Simulation summary

## Sn3S in No. 25, (001)-plane biaxial strain: +2%
PET-OMAD-S (machine-learned potential) results
average volume per atom: 26.3 Å³ per atom

## VPtS4 in No. 164
PBEsol results
remark: doubtful: it includes the strain energy of another functional's geometry
heat of formation: -0.71 eV/atom

## BiTl2FeO6 in No. 146
PBEsol+SOC results
remark: not the ground state
maximum local spin moment: 3.896 μ_B
maximum absolute m_orb over all atomic sites: 0.027 μ_B

## H-type La2Si2O7 in P-1, +0.75% uniaxial strain along [010]
PET-MAD-S 1.6 (machine-learned potential) results
average volume per atom: 13.2 Å³ per atom
measured: unstrained La2Si2O7 (P-1): volume = 13.17 Å³/atom (diffraction)

## TaW7 in C2/m, -0.8% uniaxial strain along [100]
r²SCAN results
maximum first-shell W–neighbour separation r_max: 2.776 Å
strain averaged over the two transverse directions: 0.248 %

## C30H16N9 in No. 2, under 2 GPa
r2SCAN+D3(BJ) results
average volume per atom: 9.8 Å³ per atom
measured: C30H16N9 (P-1) at ambient pressure: volume = 11.43 Å³/atom (100 K, diffraction)

## Hf5C4P in Immm
PBEsol results
heat of formation: -0.98 eV/atom

## BaCuSeO6 in No. 149
r²SCAN results
near-Fermi-level density of states (DOS, window half-width ≈ 0.2 eV): 0.522 states/eV per atom

## ordered Ga0.4Al0.6N in No. 44, applied [001]–[100] shear of +6.75%
DD-RSH-CAM results
computed E_g: 4.88 eV
measured: Ga0.4Al0.6N (alloy, wurtzite, P63mc): band gap = 4.72 eV (film, 295 K, optical transmission)

## RbCaSbCl6 in No. 149
HSE06 results
computed smallest direct gap: 4.467 eV

## C7H5Br2NO2 in No. 2
rVV10 results
average volume per atom: 12.0 Å³ per atom
measured: volume = 12.35 Å³/atom (293 K, diffraction)

## Ni3Sn4 in No. 12
r²SCAN results
average volume per atom: 17.7 Å³ per atom
measured: volume = 17.86 Å³/atom (diffraction)

## NaBiS2 in No. 160, ordering with R3m symmetry, 40% of pairs unlike
PET-OMAD-S (machine-learned potential) results
average volume per atom: 24.0 Å³ per atom

## MoMnGaC in No. 164
PBEsol results
B_0: 189 GPa

## In5Bi3S3 in Pmm2
r²SCAN results
heat of formation: -0.29 eV/atom

## Sc5CuSe6S2 in R3m, -1% biaxial strain in the (0001) plane
HSE06 results
average volume per atom: 23.3 Å³ per atom

## La2Cr2CSi2 in No. 139, under 6 GPa
r2SCAN+rVV10 results
computed E_g: 0.00 eV

## zinc-blende CdS in F-43m
Stillinger-Weber (force field) results
isotropic shear modulus μ (Hill approximation): 41.66 GPa
E_Hill: 101.8 GPa
C11: 108.0 GPa
C12: 37.56 GPa
C44: 46.59 GPa
Poisson's ratio from the Hill-averaged bulk and shear moduli: 0.222
measured: CdS (P63mc): Young's modulus = 45 GPa; CdS (hexagonal, P63mc): shear modulus = 15 GPa (293 K, polycrystal average from single-crystal data), Poisson's ratio = 0.38 (polycrystal, 293 K)

## MnBGe in No. 11
PET-OMat-S (machine-learned potential) results
remark: without LO-TO splitting
ω_max(Γ): 697 cm⁻¹

## LiAlSiGeO6 in P2, +0.5% biaxial strain in the (010) plane
LAK results
directionally averaged hole effective mass (harmonic mean): 2.474 m_0
energy difference ΔE with respect to the unstrained lattice: 0.227 meV/atom
average in-plane stress (tensile positive): 0.608 GPa

## CrNiGe in P63/mmc
LDA results
remark: not the ground state
net magnetic moment μ: 0.57 μB/atom

## Zr6FeAl2 in No. 189
PBEsol+DMFT results
largest local d moment surviving at long times in the paramagnet: 0.186 μ_B
instantaneous d-shell moment (maximum over sites): 1.766 μ_B
mass enhancement m*/m: 1.048

## FePdAl2 in No. 123, same cell size and shape as FeNiAl2
r²SCAN results
remark: without LO-TO splitting
ω_max(Γ): 516 cm⁻¹

## Ni2CoIn2 in No. 156
LDA results
near-Fermi-level density of states (DOS, window half-width ≈ 0.2 eV): 1.258 states/eV per atom
spin polarisation of the electronic states near the Fermi level: -56.61 %
maximum local spin moment: 1.078 μ_B